First-principles data

1. rubidium potassium molybdenum fluoride Rb2KMoF6 [Fm-3m]: HSE06 hybrid DFT computed minimum direct energy gap 3.88 eV
2. lithium iron oxide LiFe5O8 [F-43m]: r2SCAN+U computed minimum direct energy gap 2.20 eV
3. Lu2AuO2F3 [C2/m]: HSE06 hybrid DFT computed minimum direct energy gap 5.03 eV, ρ 8.98 g/cc
4. rubidium chromium chloride RbCrCl3 [P4/mbm]: r2SCAN+U computed minimum direct energy gap 1.02 eV
5. Li-Ta-Ir-Ga compound LiTaIrGa [F-43m]: HSE06 hybrid DFT computed minimum direct energy gap 2.09 eV
6. lead manganese oxide Pb4MnO5 [P2_1/m]: r2SCAN+U computed minimum direct energy gap 2.11 eV
7. Na2SiO3 [Cmc2_1]: HSE06 hybrid DFT computed minimum direct energy gap 6.12 eV
8. Na2GeN2 [Ibam]: HSE06 hybrid DFT computed minimum direct energy gap 3.04 eV, ρ 3.53 g/cc, signed distance to the hull of all other phases (positive above) 16 meV/atom
9. cesium lutetium oxide Cs3LuO3 [C2/m]: HSE06 hybrid DFT computed minimum direct energy gap 3.79 eV
10. chalcopyrite LiAlTe2: r2SCANh computed minimum direct energy gap 3.25 eV, ρ 4.00 g/cc, signed distance to the hull of all other phases (positive above) -69 meV/atom
11. potassium thallium bromide KTlBr2 [P4/mmm]: HSE06 hybrid DFT computed minimum direct energy gap 3.19 eV
12. vanadium oxide VO [R3m]: r2SCAN+U computed minimum direct energy gap 1.86 eV
13. NaTi2Cl6 [C2/m]: r2SCAN+U+rVV10 computed minimum direct energy gap 0.64 eV
14. lanthanum cobalt iridium oxide La2CoIrO6 [P2_1/c]: r2SCAN+U computed minimum direct energy gap 0.22 eV [expt.: band gap 0.26 eV (thermal activation of resistivity)]
15. Rb2NbVH6 [P-3m1]: r2SCAN+rVV10 computed minimum direct energy gap 1.72 eV
16. potassium zinc selenide K2ZnSe2 [Ibam]: HSE06 hybrid DFT computed minimum direct energy gap 3.30 eV [expt.: band gap 3.4 eV (powder, diffuse reflectance)]
17. lead tin fluoride PbSnF6 [R-3]: HSE06 hybrid DFT computed minimum direct energy gap 7.08 eV
18. sodium copper titanium sulfide NaCuTiS3 [Pnma]: r2SCAN meta-GGA computed minimum direct energy gap 0.87 eV
19. sodium bismuth oxide NaBiO2 [Cc]: r2SCAN+rVV10 computed minimum direct energy gap 1.76 eV
20. La3Bi5O8Te4 [P4mm]: HSE06 hybrid DFT computed minimum direct energy gap 1.20 eV
21. CsLaTe4 [P4/nbm]: HSE06 hybrid DFT computed minimum direct energy gap 1.75 eV
22. yttrium copper telluride YCuTe2 [P6_3mc]: HSE06 hybrid DFT computed minimum direct energy gap 1.94 eV
23. indium titanium chloride In2TiCl6 [Fm-3m]: HSEsol computed minimum direct energy gap 2.53 eV, ρ 3.58 g/cc, signed distance to the hull of all other phases (positive above) 35 meV/atom
24. Cr2S2Cl [Pnma]: r2SCAN meta-GGA computed minimum direct energy gap 0.39 eV